We ran DD-RSH-CAM on ordered CsO4I0.5Br0.5 [I-4m2] (biaxial ε∥ = +0.5%, (001) plane) and found that its theoretical bandgap is 8.16 eV.

We ran GW (G0W0 from r²SCAN) on ScCuS2 [P-42_1m] and found that its theoretical bandgap is 1.70 eV. Experiment gives ScCuS2 (P3m1) a band gap of 2.05 eV (powder, diffuse reflection spectroscopy).

When MgTaRu2 [P4/mmm] is calculated with DFT-HSE06, the theoretical bandgap is 0.00 eV.

We ran DFT-PBEsol on CsRbSc2O4 [P-6m2] and found that its theoretical bandgap is 2.68 eV.